crystal; space group; system; theory; result; experimental value
ZrGeSiN4; Imma; under biaxial strain of +1% in the (001) plane; LDA; calculated VBM–CBM gap 0.2 eV; -
GeBiSbTe4; Cm; under biaxial strain of -2.4% in the (100) plane; rev-vdW-DF2; average volume per atom 32 A^3/atom; -
W3Co2Al3; P-62m; under biaxial strain of -2.4% in the (11-20) plane; PBEsol+DMFT; "largest paramagnetic-state d-shell local moment at long times 0.135 μB; largest instantaneous d-shell magnetic moment 1.453 μB; m*/m_band 1.110"; -
Nb3WFe2; P4/mmm; in the ferromagnetic phase; PBEsol; E_form 0.0 eV per atom; -
VMoB2; Cc; -; PBEsol; E_form -0.7 eV per atom; -
WTa2S2Te4; P3m1; -; r²SCAN+D3(BJ); average volume per atom 24 A^3/atom; -
MnPdP; P4/nmm; at the lattice parameters of MnNiP; PBEsol; "electronic DOS in a window of about ±0.2 eV centered on the Fermi energy 0.380 states/eV per atom; spin polarisation near the Fermi level -29.38 %; maximum atom-resolved spin moment 1.843 μB; magnetocrystalline anisotropy K per atom (K > 0 for an easy axis) -0.009 meV per atom; K_MCA (> 0 for an easy axis) -0.132 MJ/m³; local orbital moment on the most magnetic species 0.010 μB"; -
NiFe2TiO6; R3; -; rigid-ion Morse (force field); lowest zone-centre optic mode frequency (negative when imaginary) 194.3 cm^-1; -
Cu3AsS4; P-43m; -; PET-MAD-S 1.6 (machine-learned potential); E_form -0.1 eV per atom; Cu3AsS4 (Pmn21): formation enthalpy -172.2 kJ/mol (powder, 298 K, EMF)
Y5HfN6; C2/m; at 10 GPa; r²SCAN+D3(BJ)-ATM+SOC; calculated VBM–CBM gap 0.0 eV; -
Ba6NiCu; P-31c; -; r²SCAN; "lattice constant a 7.848 angstrom; lattice constant c 15.08 angstrom; ρ 3.908 g/cm3; mean distance to the closest neighbouring atom 3.132 angstrom"; -
Cs3Rb2CuBiSb; R3m; -; HSE06; calculated VBM–CBM gap 1.2 eV; -